Ga6PAs5 [C2, monoclinic], uniaxial strain ∥ [100]: +2% | r2SCAN | atomic volume 22.5 Å³/atom
Sr2FeO3Cl [P4/nmm, tetragonal] | rev-vdW-DF2 | atomic volume 15.6 Å³/atom [experimental value: volume = 15.72 Å³/atom (diffraction)]
Pb4SnS4Te [I4mm, tetragonal], uniaxial strain ∥ [100]: +0.5% | r2SCAN | atomic volume 28.9 Å³/atom
PbCdSe2 [P63mc], -4.5% uniaxial strain along [11-20] | r2SCAN | atomic volume 30.0 Å³/atom
C2H3N [P21/c, monoclinic], at a pressure of 6 GPa | PET-OMAD-S+D3(BJ) (machine-learned potential) | atomic volume 7.3 Å³/atom [experimental value: C2H3N (P21/c) at ambient pressure: volume = 11.06 Å³/atom (201 K, diffraction)]
RbNa2Bi [Pmmn] | PBEsol | atomic volume 37.5 Å³/atom
La3AsS3 [P21/m, monoclinic], uniaxial strain ∥ [001]: +0.8% | r2SCAN | atomic volume 29.3 Å³/atom
TaNbRu4Co2 [Pmm2, orthorhombic] | PBEsol | atomic volume 13.4 Å³/atom
CsCaSbCl6 [P312, trigonal] | revTPSS | atomic volume 37.8 Å³/atom
Ag2CdGeSeTe3 [Aem2, orthorhombic], Cm configuration, 42% heteroatomic pairs | PET-OMat-S (machine-learned potential) | atomic volume 31.7 Å³/atom
ZrVS3Se [Pm, monoclinic], uniaxial strain ∥ [010]: +1.5% | rVV10 | atomic volume 21.4 Å³/atom
C11H8BrN3O [P-1, triclinic], at a pressure of 1 GPa | PET-OMat-S+D3(BJ) (machine-learned potential) | atomic volume 9.8 Å³/atom [experimental value: C11H8BrN3O (P-1) at ambient pressure: volume = 10.68 Å³/atom (120 K, diffraction)]